Simulation summary

DFT (PBE) gives α-FeSO4 (treated as non-magnetic) a cell volume per atom of 10.4 Å³/atom. In experiments on FeSO4 (Pnma), the volume is 11.81 Å³/atom (293 K, diffraction).
DFT (PBEsol) gives Li2Ni3SbO8 [No. 166] (biaxially strained by +1.5% in the (0001) plane) a cell volume per atom of 10.3 Å³/atom.
PET-OMAD-S (machine-learned potential) gives Sr3HfTiO7 [No. 107] a cell volume per atom of 13.6 Å³/atom.
DFT (PBE) predicts that HfTaN2 [No. 160] has a cell volume per atom of 14.1 Å³/atom.
DFT (PBEsol) predicts that rocksalt InN (biaxially strained by -0.75% in the (001) plane) has a cell volume per atom of 12.4 Å³/atom. In the lab, unstrained InN (P63mc) shows a volume of 15.39 Å³/atom (diffraction).
PET-MAD-S 1.6 (machine-learned potential) gives HfTi2Nb2N5 [No. 166] (under uniaxial strain of +1.2% in the [11-20] direction) a cell volume per atom of 10.5 Å³/atom.
DFT (PBEsol) gives MgSeO4 [Cmcm] a cell volume per atom of 12.2 Å³/atom.
PET-OMat-S (machine-learned potential) gives TaNb4 [Fmmm] a cell volume per atom of 18.3 Å³/atom.